DFT results

At the MACE-MPA-0 (machine-learned potential) level, ordered In0.4Ga0.6As (space group R3m, no. 160) shows a cell volume per atom of 26.1 Å3/atom.

According to DFT (PBE), Heusler MnRh2Sn (space group Fm-3m, no. 225) has a cell volume per atom of 15.6 Å3/atom. When it is measured, the volume is 15.27 Å³/atom (diffraction).

According to r2SCAN+D3(BJ)+SOC, ordered Hf0.5Zr0.5Se2 (space group P-4m2, no. 115) has a cell volume per atom of 23.6 Å3/atom.

According to PET-OMat-S (machine-learned potential), Fe7Co4Pd3 (space group P4/mmm) has a cell volume per atom of 12.5 Å3/atom.

According to CHGNet 0.3.0 (machine-learned potential), In2Te5 (space group I4/m, no. 87) has a cell volume per atom of 36.9 Å3/atom. In experiments on In2Te5 (C2/c), the volume is 35.19 Å³/atom (diffraction).

According to GFN1-xTB (tight binding), PbGe5C2 (space group P3m1, no. 156) has a cell volume per atom of 19.4 Å3/atom.

According to DFT (PBEsol), Ti3Co3Ge2Si (space group P-6) (-1% biaxial strain in the (0001) plane) has a cell volume per atom of 12.9 Å3/atom.

At the DFT (PBEsol) level, TaNb2N3 (space group Cm) (-2.4% biaxial strain in the (001) plane) shows a cell volume per atom of 10.3 Å3/atom.

According to GFN1-xTB (tight binding), alpha-Sn (ε_biax = +0.5% in the (111) plane) has a cell volume per atom of 34.6 Å3/atom. In the lab, unstrained Sn (Fd-3m) shows a volume of 34.19 Å³/atom (diffraction).

At the DFT (PBEsol) level, K2Be2AsBi (space group P-6m2, no. 187) shows a cell volume per atom of 25.6 Å3/atom.

At the PET-OMAD-S (machine-learned potential) level, Zr2Nb3CN4 (space group Immm) shows a cell volume per atom of 11.2 Å3/atom.

According to DFT-LDA, Ga2AlSb3 (space group P3m1, no. 156) has a cell volume per atom of 28.0 Å3/atom.